With r2SCAN, we obtain for ZnIrOsNb (F-43m, #216) a cell volume per atom of 14.8 Å³/atom.
Calculations on GaAlNH3Se3 (P2_1, #4) with rev-vdW-DF2 yield a cell volume per atom of 17.7 Å³/atom.
As measured, GaNaSi2O6 (C2/c) has a volume of 10.43 Å³/atom (295 K, diffraction). With r2SCAN, we obtain for GaNaSi2O6 (Pbca, #61) a cell volume per atom of 10.4 Å³/atom.
Measurements on CsGe (P-43n) find a volume of 39.77 Å³/atom (296 K, diffraction). With r2SCAN, we obtain for CsGe (P-43n, #218) a cell volume per atom of 40.8 Å³/atom.
With r2SCAN, we obtain for TlO2 (I4/mmm, #139) a cell volume per atom of 13.2 Å³/atom.
With HSE06+D3, we obtain for W2KO4F5 (C2/c, #15) a cell volume per atom of 15.8 Å³/atom.
With PBEsol, we obtain for InRh2Ge2 (P-3m1, #164) a cell volume per atom of 17.0 Å³/atom.
With r2SCAN, we obtain for ScAl7O12 (R-3) a cell volume per atom of 8.9 Å³/atom.
Calculations on IrZr24O47 (P1, #1) with r2SCAN yield a cell volume per atom of 12.0 Å³/atom.
Measurements on CoAs3 (Im-3) find a volume of 17.26 Å³/atom (diffraction). With r2SCAN+rVV10, we obtain for skutterudite cobalt triarsenide a cell volume per atom of 17.1 Å³/atom.
As measured, TlGaSe2 (I4/mcm) has a volume of 26.01 Å³/atom (diffraction). With r2SCAN+rVV10, we obtain for TlGaSe2 (thallium gallium selenide) (P-4m2, #115) a cell volume per atom of 29.6 Å³/atom.
Measurements on Si3N4 (P63/m) find a volume of 10.39 Å³/atom (200 K, diffraction). Calculations on Si3N4 (C2/m) with r2SCAN yield a cell volume per atom of 11.0 Å³/atom.
With r2SCAN, we obtain for Ag2PdTe (Cmcm, #63) a cell volume per atom of 20.7 Å³/atom.
Calculations on B2AsP (I-42d, #122) with HSE06+D3 yield a cell volume per atom of 12.2 Å³/atom.
With r2SCAN, we obtain for Zr4Al3Pb2C5 (R3m) a cell volume per atom of 15.6 Å³/atom.
With r2SCAN+rVV10, we obtain for La4Ac2CuW2O13Cl5 (P-1) a cell volume per atom of 15.7 Å³/atom.